Simulation summary

r2SCAN gives Ni5Er6Si5I [#187] a volume of 19 Å³ per atom.
r²SCAN+rVV10 gives Al8In10ZnSiP20 [#1] a volume of 23 Å³ per atom.
r2SCAN gives K2SrAl4Si4 [I4/mmm] a volume of 23 Å³ per atom.
r²SCAN+rVV10 gives Sn2SrSe5 [#63] a volume of 26 Å³ per atom.
r²SCAN+rVV10 gives MoSnO4F2 [#2] (treated as non-magnetic) a volume of 13 Å³ per atom.
r²SCAN+rVV10 predicts that MgK2SiS4 [#132] has a volume of 23 Å³ per atom.
r2SCAN predicts that Cu7RuV8O32 [C2/m] has a volume of 11 Å³ per atom.
r²SCAN+U predicts that PbHfO3 [R-3c] has a volume of 14 Å³ per atom. As measured, PbHfO3 (Pbam) has a volume of 14.10 Å³/atom (100 K, diffraction).
r2SCAN predicts that SnTl2B6O12 [#148] has a volume of 12 Å³ per atom.
r2SCAN predicts that AlB2 [P6/mmm] has a volume of 8 Å³ per atom.
HSE06 gives BaHfP2 [R-3m] a volume of 24 Å³ per atom.
HSE06 predicts that AlGaLi2O4 [#166] has a volume of 8 Å³ per atom.
r2SCAN gives Ti3Sc2CN4 [#63] a volume of 10 Å³ per atom.
r2SCAN gives Mg4Po3Se [#121] a volume of 34 Å³ per atom.
PBEsol gives Zr4LaC2N3 [#166] a volume of 13 Å³ per atom.
r2SCAN gives TaGe [#129] a volume of 17 Å³ per atom.
r2SCAN predicts that YMgAu2Sn2 [P-4m2] has a volume of 24 Å³ per atom.
r²SCANh gives AlTaN2 [P63/mmc] a volume of 9 Å³ per atom.
r2SCAN predicts that InGeSiSb [Cc] has a volume of 28 Å³ per atom.
r2SCAN gives In2Zn3O6 [#11] a volume of 13 Å³ per atom.
HSE06+D3 predicts that PbSn2WSe5 [Pc] has a volume of 24 Å³ per atom.
r2SCAN gives Zr3CdC2Te [P3m1] a volume of 18 Å³ per atom.
HSE06 predicts that TiZn2O4 [#62] has a volume of 14 Å³ per atom. Measurements on TiZn2O4 (P4322) find a volume of 10.81 Å³/atom (diffraction).
r²SCAN+rVV10 gives Sn3I4Br2 [#43] a volume of 39 Å³ per atom.
r2SCAN predicts that Pt16Ni16Ge6Si24BAs [#1] has a volume of 14 Å³ per atom.
r²SCAN+rVV10 gives Nb40Rb2Sb11Te4I2 [#44] a volume of 22 Å³ per atom.
r²SCAN+rVV10 predicts that Ti6N7 [P-3m1] has a volume of 9 Å³ per atom.
r²SCAN+rVV10 gives Cu2Nb2Se3S [P21/m] a volume of 20 Å³ per atom.
r²SCAN+U predicts that Fe5Cs4Ge4Si3O24 [#2] has a volume of 17 Å³ per atom.
r2SCAN gives In2Ni2La [#12] a volume of 21 Å³ per atom.
r²SCAN+rVV10 predicts that In3Se4S [#8] has a volume of 27 Å³ per atom.
HSE06+D3 predicts that N8H32BrO32I7 [#5] has a volume of 11 Å³ per atom.